tetragonal CuSn<sub>3</sub>O<sub>4</sub> (P4mm)
functional: LDA+U
DOS within ~0.4 eV of E<sub>F</sub>: 0.199 states/eV per atom

tetragonal GeSi<sub>2</sub>C<sub>2</sub>Sn (I-4m2), neutral germanium-on-silicon antisite defect, 30-atom cell
functional: r2SCAN
DOS within ~0.4 eV of E<sub>F</sub>: 0.103 states/eV per atom

rhombohedral AlNbCSi (R3m), neutral silicon-on-aluminum antisite defect, 28-atom cell
functional: PBEsol
DOS within ~0.4 eV of E<sub>F</sub>: 0.281 states/eV per atom

GeSb2Se4 (R-3m), neutral Ge vacancy, 28-atom cell
functional: LDA
remark: doubtful
DOS within ~0.4 eV of E<sub>F</sub>: 0.362 states/eV per atom

trigonal NbSiC<sub>2</sub> (P3m1), nitrogen at the carbon position (next to 3 Nb and 1 Si), 25% N
functional: WC
DOS within ~0.4 eV of E<sub>F</sub>: 0.389 states/eV per atom

monoclinic CoPtGeSi (Pm)
functional: r2SCAN
DOS within ~0.4 eV of E<sub>F</sub>: 0.235 states/eV per atom

orthorhombic PdPtTe<sub>2</sub> (Pmmm)
functional: r2SCAN
DOS within ~0.4 eV of E<sub>F</sub>: 0.173 states/eV per atom

tetragonal Ti<sub>2</sub>CN (P4/mmm), tin at the titanium position (next to 2 C and 4 N), 1 in 16
functional: r2SCAN
DOS within ~0.4 eV of E<sub>F</sub>: 0.278 states/eV per atom

L21-Ni<sub>2</sub>TiAl
functional: r2SCAN
DOS within ~0.4 eV of E<sub>F</sub>: 0.727 states/eV per atom

InGaAsSb (R3m), Cd substituting for Ga, 1 in 7
functional: r2SCAN+rVV10
DOS within ~0.4 eV of E<sub>F</sub>: 0.124 states/eV per atom

MgHg2N2 (P-3m1), neutral Hg vacancy, 35-atom cell
functional: LDA
DOS within ~0.4 eV of E<sub>F</sub>: 0.486 states/eV per atom

rhombohedral FeAl (R-3m)
functional: PBE
DOS within ~0.4 eV of E<sub>F</sub>: 1.051 states/eV per atom
spin polarisation of the electronic states near the Fermi level: -65.22 %
largest on-site spin moment: 0.734 μ_B
lab value: FeAl (Pm-3m): ordered moment = 0 μB (for Fe)

Ge2PbC3 (P3m1), Sn substituting for Ge (site 2 of 2), 1 in 8
functional: LAK
DOS within ~0.4 eV of E<sub>F</sub>: 0.116 states/eV per atom

β-Ti3Au (Pm-3n), Cu substituting for Au, 1 in 8
functional: LDA
DOS within ~0.4 eV of E<sub>F</sub>: 1.174 states/eV per atom

CoNi3Si8 (Cmmm), As substituting for Si (next to 2 Co, 2 Ni and 6 Si), 6.25% As
functional: AM05
DOS within ~0.4 eV of E<sub>F</sub>: 0.249 states/eV per atom

monoclinic NbWS<sub>3</sub>Se (Cm)
functional: LDA
remark: doubtful
DOS within ~0.4 eV of E<sub>F</sub>: 0.448 states/eV per atom

cubic Na<sub>3</sub>AgIn<sub>2</sub> (Fd-3m)
functional: PBE
DOS within ~0.4 eV of E<sub>F</sub>: 0.337 states/eV per atom

NiAs-type PtBi (P6<sub>3</sub>/mmc), neutral interstitial bismuth, 32-atom cell
functional: LDA
DOS within ~0.4 eV of E<sub>F</sub>: 0.481 states/eV per atom

Zr2V3Zn (R-3m)
functional: LDA
DOS within ~0.4 eV of E<sub>F</sub>: 1.474 states/eV per atom

Mg2AuZnSn2 (R3m)
functional: PBEsol
DOS within ~0.4 eV of E<sub>F</sub>: 0.290 states/eV per atom

tetragonal HfTi<sub>3</sub>N<sub>4</sub> (P4/mmm)
functional: PBEsol
DOS within ~0.4 eV of E<sub>F</sub>: 0.398 states/eV per atom

rhombohedral Cd<sub>2</sub>SSe (R-3m), neutral sulfur-on-selenium antisite defect, 28-atom cell
functional: PBE
DOS within ~0.4 eV of E<sub>F</sub>: 0.101 states/eV per atom

Mo3VS8 (Pmm2)
functional: r2SCAN+D3(BJ)
DOS within ~0.4 eV of E<sub>F</sub>: 0.226 states/eV per atom

rhombohedral In<sub>2</sub>PSb (R3m), cadmium at the indium position (next to 1 P and 3 Sb), 25% Cd
functional: PBE
DOS within ~0.4 eV of E<sub>F</sub>: 0.234 states/eV per atom